{"formula": "monoclinic Ir1 P4 Rh1", "sg": "Pc", "xc": "v2-sregTM", "median optical transition energy [eV]": 3.816}
{"formula": "Gd2CuS2Te2O14", "sg": "P-1", "case": "neutral O vacancy (site 7 of 7), 42-atom cell", "xc": "DD-RSH-CAM", "calculated HOMO-LUMO gap [eV]": 6.462, "total spin magnetic moment of the cell [Bohr magnetons]": 30, "maximum site-projected spin moment [Bohr magnetons]": 6.988}
{"formula": "tetragonal As1 Te1 U1", "sg": "P4/nmm", "case": "Se replacing Te (Se_Te), substituted fraction x = 1/8", "xc": "PBEsol", "near-Fermi-level density of states (DOS, window half-width ≈ 0.4 eV) [states/eV per atom]": 2.148, "degree of spin polarisation around E_F [%]": 83.11, "total spin magnetic moment of the cell [Bohr magnetons]": 18.4, "maximum site-projected spin moment [Bohr magnetons]": 2.080}
{"formula": "2H-tantalum(IV) selenide", "case": "Sb replacing Se (Sb_Se), doped with 2.78% antimony", "xc": "r2SCAN+D3(BJ)", "a [angstrom]": 3.449, "length of lattice vector c [angstrom]": 13.06, "average nearest-neighbor distance at the 3-coordinate dopant site [angstrom]": 2.814, "volumetric strain based on volume per atom [%]": 0.752}
{"formula": "trigonal Mg1 O3 Zn2", "sg": "P-3m1", "xc": "DD-r2SCANH", "calculated width of the largest electronic gap close to E_F [eV]": 4.586, "calculated HOMO-LUMO gap [eV]": 4.586, "measured": "Mg1 O3 Zn2 (alloy, P63mc): band gap 3.99 eV (film, optical transmission)"}
{"formula": "cubic Ba1 Ca1 O6 Sc1 Ta1", "sg": "F-43m", "xc": "MACE-MPA-0 (machine-learned potential)", "max. Γ phonon freq. (computed cell) [cm-1]": 820.8}
{"formula": "trigonal Ag1 In2 Ni2", "sg": "P-3m1", "case": "(0001) slab, 10.4 Å thick film", "xc": "PBEsol", "near-Fermi-level density of states (DOS, window half-width ≈ 0.2 eV) [states/eV per atom]": 0.603}
{"formula": "tetragonal Pt2 Sr1 Zr1", "sg": "P4/mmm", "case": "(110) slab, 12.0 Å thick film", "xc": "r2SCAN", "near-Fermi-level density of states (DOS, window half-width ≈ 0.2 eV) [states/eV per atom]": 0.614}
{"formula": "RhPoAt", "sg": "C2/m", "case": "sheet, 1 layer", "xc": "N12-SX", "CBM depth below vacuum [eV]": 3.37}
{"formula": "hexagonal Ga1 Hf3 Sb2 Zr3", "sg": "P-62m", "case": "(10-10) slab, 19.5 Å thick film", "xc": "PBEsol", "near-Fermi-level density of states (DOS, window half-width ≈ 0.2 eV) [states/eV per atom]": 0.770}
{"formula": "ilmenite-type zinc tin trioxide", "sg": "R-3", "case": "Rh replacing Zn (Rh_Zn), substituted fraction x = 1/8", "xc": "PET-OMAD-S (machine-learned potential)", "ΔE_sub [eV]": 2.72}
{"formula": "monoclinic Ag2 Ir4 Ni1", "sg": "Cm", "xc": "MACE-MPA-0 (machine-learned potential)", "θ_D from elastic constants [K]": 303.2}
{"formula": "hexagonal Au1 Co1 O2", "sg": "P6_3/mmc", "xc": "LDA", "calculated HOMO-LUMO gap [eV]": 0.043}
{"formula": "monoclinic Nb2 O8 Sc1 Y1", "sg": "C2", "xc": "DD-r2SCANH", "calculated width of the largest electronic gap close to E_F [eV]": 5.523, "calculated HOMO-LUMO gap [eV]": 5.523}
{"formula": "hexagonal Ru1 Sb3 Zr5", "sg": "P6_3/mcm", "xc": "r2SCAN", "near-Fermi-level density of states (DOS, window half-width ≈ 0.4 eV) [states/eV per atom]": 0.736}
{"formula": "FeZn2", "sg": "I4/mmm", "xc": "r2SCAN", "V/N [Å^3/atom]": 13.1}